{"compound": "Ce2IrGe", "space_group": "P21/m", "method": "MACE-MPA-0 (machine-learned potential)", "enthalpy of formation [eV per atom]": -0.8}
{"compound": "B2 IrAl", "space_group": "Pm-3m", "experiment": "formation enthalpy = -185 kJ/mol (give or take 0.018, by direct synthesis calorimetry)", "method": "r²SCAN", "enthalpy of formation [eV per atom]": -1.0}
{"compound": "La3Se4", "space_group": "R-3m", "experiment": "La3Se4 (I-43d): formation enthalpy = -1340 kJ/mol, or -1.984 eV/atom (298 K)", "method": "optPBE-vdW", "enthalpy of formation [eV per atom]": -2.0}
{"compound": "Th4N2Bi2SO", "space_group": "C222", "method": "HSE", "enthalpy of formation [eV per atom]": -1.8}
{"compound": "WNbPt2", "space_group": "Cmmm", "method": "GGA-PBEsol", "enthalpy of formation [eV per atom]": -0.4}
{"compound": "Eu3SnSeTe3", "space_group": "R3m", "method": "GGA-PBEsol", "enthalpy of formation [eV per atom]": -1.4}
{"compound": "Bi4SnTe4", "space_group": "C2/m", "method": "PET-OMAD-S (machine-learned potential)", "enthalpy of formation [eV per atom]": -0.1}
{"compound": "CoNi5Te8", "space_group": "F-43m", "method": "GGA-PBEsol", "enthalpy of formation [eV per atom]": -0.2}
{"compound": "Y4HfN5", "space_group": "I4/m", "method": "HSE", "remark": "doubtful: it includes the strain energy of another functional's geometry", "enthalpy of formation [eV per atom]": -1.9}
{"compound": "BiTe", "space_group": "F-43m", "experiment": "BiTe (P-3m1): formation enthalpy = -0.1762 eV/atom (298 K, EMF of concentration cells)", "method": "optB86b-vdW", "remark": "doubtful: it includes the strain energy of another functional's geometry", "enthalpy of formation [eV per atom]": 0.3}
{"compound": "Ga6N3PAs2", "space_group": "P3m1", "method": "LDA", "remark": "doubtful: it includes the strain energy of another functional's geometry", "enthalpy of formation [eV per atom]": -0.3}
{"compound": "Li2Ge2S3", "space_group": "C2/m", "method": "rVV10", "remark": "doubtful: it includes the strain energy of another functional's geometry", "enthalpy of formation [eV per atom]": -0.8}